* ScSbGe2Te2 (P4mm, No. 99), (001) biaxial strain, ε = +0.5%: GGA-PBEsol average volume per atom 23.3 Å³/atom
* Al2PAs (R3m, No. 160): WC calculated electronic band gap 1.33 eV
* InGaPSb (P3m1): PBE+D3(BJ) lowest zone-centre optic mode frequency (negative when imaginary) 42.12 cm^-1
* GeSiO4 (F-43m, No. 216): revPBE CBM effective mass 0.52 mₑ
* matlockite-type BaFCl (P4/nmm, No. 129), under 3 GPa: r2SCAN+D4 hole effective mass mh* harmonically averaged over directions 1.418 mₑ
* Pt3V (Pm-3m, No. 221): r²SCAN average volume per atom 14.8 Å³/atom; vs experimental value: volume 14.59 Å³/atom (diffraction)
* Lu2Y2La2O9 (P3m1, No. 156), uniaxial [0001] strain of +1.2%: GGA-PBE calculated electronic band gap 3.60 eV
* CrTiC2 (R-3m, No. 166), (11-20) biaxial strain, ε = +1.5%: PET-OMAD-S (machine-learned potential) average volume per atom 9.1 Å³/atom